DFT results

TiGeO4 (space group Cmmm), +0.8% biaxial strain in the (001) plane by GW (G0W0 from PBE) => computed smallest direct gap 2.767 eV
Ag3PS4 (space group I-42m) by HSE06 => computed smallest direct gap 2.351 eV; vs experimental value: Ag3PS4 (Pmn21): band gap = 2.43 eV (powder, diffuse reflectance)
Cd₃S₅SeZn₃ (space group #8) by PBEsol => computed smallest direct gap 1.219 eV
BiLiO₇V₂ (space group #5), [001] axis strained uniaxially by +1.6% by r2SCAN => computed smallest direct gap 2.648 eV